Computed values

compound & space group & system & theory & remark & result & expt. \\
\hline
cesium bismuth telluride (CsBi₄Te₆) & C2/m & (100) in-plane biaxial strain of -1% & HSE06 & - & lattice constant a 52.44 Å; lattice constant b 4.364 Å; lattice constant c 14.53 Å; density 7.037 g/cm³; mean distance to the nearest neighbour 3.100 Å; shortest distance from Bi to its first shell of neighbours 2.965 Å & CsBi4Te6 (C2/m): a = 51.92, b = 4.402, c = 14.512 Å (single crystal, 293 K, single-crystal X-ray diffraction, on the paper's own axes); unstrained CsBi4Te6 (C2/m): density = 7.088 g/cm³ (single crystal, 293 K, X-ray density, single-crystal X-ray diffraction) \\
Hf2TiS5Se & P3m1 & - & r²SCAN+D3(BJ) & - & volume 22 Å³/atom & - \\
gamma-lead tetragermanate & - & uniaxial ε_[100] = +3.6%, ε⊥ = 0 & r²SCAN & doubtful & mean electron mass 1.53 m_e & - \\
SrCd2As2 & P-3m1 & - & r²SCAN & - & energy of formation -0.8 eV/atom & - \\
K2PbTa2O7 & I4/mmm & - & LDA & - & elastic Debye temperature 394.5 K & - \\
InPt₄Fe₃ & Pmmm & - & HSE06 & - & theoretical band gap 0.0 eV & - \\
ZnBeTe₂ & P4̄m2 & +1.5% equibiaxial strain in (001), other strain components zero & PBEsol & - & theoretical smallest direct gap 1.968 eV & - \\
C16H6S6 & C2/c & at 1.5 GPa & DD-r²SCANH & - & theoretical band gap 2.3 eV & - \\